Computed values

According to r2SCAN, cubic Pt (space group Fm3̄m) has a volume of 15 Å³/atom. In experiments on it, the volume is 15.08 Å³/atom (diffraction). At the r2SCAN level, chalcopyrite CuGaSe2 (space group I-42d) shows a volume of 22 Å³/atom. In the lab, CuGaSe2 (I-42d) shows a volume of 21.76 Å³/atom (293 K, diffraction). At the PBE+D3(BJ) level, a sheet of SnS2 shows an electron affinity of 5.2 eV. According to PBE, hexagonal FeSb (space group P6₃/mmc) (spins alternating (0001) planes) has a magnetic moment of 0.0 μB/atom. At the PBE level, wurtzite AlSb shows a volume of 30 Å³/atom. Experimentally, AlSb (F-43m) has a volume of 28.86 Å³/atom (diffraction). According to SevenNet-l3i5 (machine-learned potential), hexagonal ordered Pt₂Si₀.₂₅Ge₀.₇₅ (space group P6̄m2) (remark: doubtful: it relaxed to a cell whose proportions differ from the given one's by over 8%) has a lowest optical phonon at the zone centre (negative if imaginary) of -49.21 cm⁻¹. According to GFN1-xTB (tight binding), hexagonal ordered W₀.₅Mo₀.₅S₂ (space group P6̄m2) (+4.5% biaxial strain in the (0001) plane) (remark: doubtful: it relaxed to a cell whose proportions differ from the given one's by over 8%) has a volume of 19 Å³/atom. At the r2SCAN level, monoclinic CaCo₂Ge₂O₈ (space group Cc) shows a largest spin moment on one atom of 2.990 μB. At the r2SCAN level, tetragonal Pb₂CGe (space group P4̄m2) (remark: doubtful) shows a mean Fermi velocity of 4.737 10⁵ m/s. At the PBEsol level, SnSiO3 (space group Pm-3m) shows an electron effective mass of 0.32 m_e. At the rSCAN level, cubic Rb₂VNbO₆ (space group Fm3̄m) (on the lattice of Rb2TaNbO6) shows a computed smallest direct gap of 0.709 eV. According to HSE06@PBE, monoclinic HfPtS₄ (space group P2/m) (-1.5% biaxial strain in the (100) plane) has a computed smallest direct gap of 1.761 eV. According to r2SCAN, monoclinic Hf₂Sn₂S₇Se (space group Cm) has a shortest distance from S to its first shell of neighbours of 2.510 Å and a longest distance from S to its first shell of neighbours of 2.687 Å. According to SevenNet-0 (machine-learned potential), Cd4SSeTe2 (space group Pm) (remark: without LO-TO splitting) has a highest zone-center phonon of 226 cm-1. According to PBE, hexagonal Ti₃Ni₃SiGe₂ (space group P6̄2m) has a volume of 14 Å³/atom. At the PBE level, monoclinic SnIn (space group C2/m) shows a computed band gap of 0.0 eV. Experimentally, SnIn (phase not stated) has a band gap of 0 eV (a metal, no gap). At the PBEsol level, cubic Ga₃SbN₄ (space group P4̄3m) (on the lattice of Ga3AlN4) shows a mean distance to the nearest neighbour of 1.913 Å and a mean distance from the Sb site to its 4 nearest neighbours of 2.094 Å. According to PBE+D3(BJ), rhombohedral MoS₂ (-1% biaxial strain in the (0001) plane) has a lowest optical phonon at the zone centre (negative if imaginary) of 288.6 cm⁻¹ and a mean electronic relative permittivity of 12.89. Experiment gives unstrained MoS2 (P63/mmc) an electronic permittivity of 6.2 (single crystal, along c, oscillator fit to polarized infrared reflectance). At the WC level, rhombohedral ScInGa₂O₆ (space group R3) (-1.5% biaxial strain in the (0001) plane) shows a computed smallest direct gap of 3.293 eV. According to PBE, hexagonal ordered Ta₀.₅Nb₀.₅C (space group P6̄m2) has a density of states within about 0.2 eV of the Fermi level of 0.433 states/eV per atom and a mean Fermi velocity of 6.096 10⁵ m/s. According to r2SCAN, cubic Pb₂Nb₂O₇ (space group Fd3̄m) (-0.8% biaxial strain in the (001) plane) has a computed band gap of 1.2 eV. At the PET-MAD-S 1.6 (machine-learned potential) level, double perovskite Cs2AgInBr6 (space group Fm-3m) (at 1.5 GPa) (remark: without LO-TO splitting) shows a highest zone-center phonon of 188 cm-1. At the PBEsol level, Sr2HfSnO6 (space group P4/mbm) shows a volume of 13 Å³/atom. According to revPBE, rhombohedral ordered Ge₁.₅Si₁.₅N₄ (space group R3̄m) has a computed smallest direct gap of 1.667 eV. At the PBEsol level, hexagonal HfSiC₂ (space group P6₃mc) shows a hole mass (harmonic mean over directions) of 1.241 m_e. At the PET-MAD-S 1.6 (machine-learned potential) level, rhombohedral LiCuHBr (space group R3m) shows a bulk modulus of 31 GPa. At the PBE level, trigonal Ga₃NAs₂ (space group P3m1) (+1% uniaxial strain along [0001]) shows a volume of 20 Å³/atom. According to PBE+D3(BJ), TaMoS2Se2 (space group P3m1) (at 1.5 GPa) has a volume of 19 Å³/atom. At the PBEsol level, monoclinic Ir₃Rh (space group C2/m) (+2.25% shear strain between [100] and [010]) shows a mean distance to the nearest neighbour of 2.674 Å, a shortest distance from Rh to its first shell of neighbours of 2.689 Å and a longest distance from Rh to its first shell of neighbours of 2.737 Å. According to r2SCAN, cubic MgAg₂Sc (space group Fm3̄m) has an elastic constant C44 of 46.47 GPa, a Poisson's ratio (Hill average) of 0.329, a longitudinal speed of sound in a polycrystal of 4.414 km/s, a transverse speed of sound in a polycrystal of 2.229 km/s and an elastic Debye temperature of 279.3 K. According to HSE06, KLaTi2O6 (space group Amm2) has a computed band gap of 3.4 eV. According to PBE, Sr2HfZrO6 (space group P4/mmm) (on the lattice of Ba2HfZrO6) has an electron effective mass of 0.51 m_e.